Simulation summary

calcium strontium zinc nitride CaSrZnN2 (I4mm) by PBEsol (remark: without LO-TO splitting) → highest optical phonon frequency at Γ 685 cm⁻¹
lutetium scandium indium nitride LuScIn2N4 (Cmmm) by MACE-MPA-0 (machine-learned potential) → lowest optical phonon frequency at Γ (imaginary shown as negative) 107.2 cm⁻¹
CaRhGa intermetallic (P4/nmm) by MACE-MPA-0 (machine-learned potential) (remark: without LO-TO splitting) → highest optical phonon frequency at Γ 212 cm⁻¹
Mg2Pd3Sn intermetallic (C2/m) by HSE12 → density of states within about 0.4 eV of the Fermi energy 0.271 states/eV per atom
LaAg4 (I4/mmm) by HSE06 → enthalpy of formation -0.19 eV/atom
SrCaAg2Ga2 intermetallic (P-3m1) by r²SCAN (remark: without LO-TO splitting) → highest optical phonon frequency at Γ 194 cm⁻¹
InAl2As2Sb (P3m1) by PBEsol+D3 → transverse wave speed c_T in a polycrystalline solid 2.587 km s⁻¹, elastic Debye temperature θ_D 288.2 K
indium gallium nitride In5GaN6 (P31m) by evGW@r2SCAN → calculated minimum direct band gap 0.385 eV
nickel tungsten oxide NiWO4 (P2/c), (001)-plane biaxial strain: -1% by PBEsol0 (remark: not the ground state) → largest local spin magnetic moment μ_spin 1.727 μ_B; vs experimental value: NiWO4 (P2/c): ordered moment = 2.25 μB (for Ni, by neutron diffraction, on a single crystal)
fluorite-type PtAl2 (Fm-3m), under +2.25% shear between [001] and [110] by PET-MAD-S 1.6 (machine-learned potential) (remark: without LO-TO splitting) → highest optical phonon frequency at Γ 286 cm⁻¹
hcp Ag (P63/mmc), +2.25% shear strain between [0001] and [11-20] by PBEsol → calculated band gap E_g 0.00 eV; vs experimental value: unstrained Ag (Fm-3m): band gap = 0 eV (a metal, no gap)
In3Al2GaP5Bi (Cm) by PBEsol → transverse wave speed c_T in a polycrystalline solid 2.618 km s⁻¹, elastic Debye temperature θ_D 299.6 K
ordered K0.5Na0.5F (R-3m) by r²SCAN (remark: without LO-TO splitting) → highest optical phonon frequency at Γ 497 cm⁻¹
HgZn7S4Se4 (P3m1) by HSE06 → calculated band gap E_g 1.26 eV
TiSi3O8 (Cmmm) by PET-OMAD-S (machine-learned potential) → bulk elastic modulus 267 GPa
AuMg5 intermetallic (P-62m) by PBEsol → C33 108.7 GPa, C44 34.05 GPa, Voigt-Reuss-Hill Poisson ratio ν_VRH 0.252, longitudinal acoustic velocity (polycrystalline average) 4.624 km s⁻¹, transverse wave speed c_T in a polycrystalline solid 2.664 km s⁻¹, elastic Debye temperature θ_D 325.9 K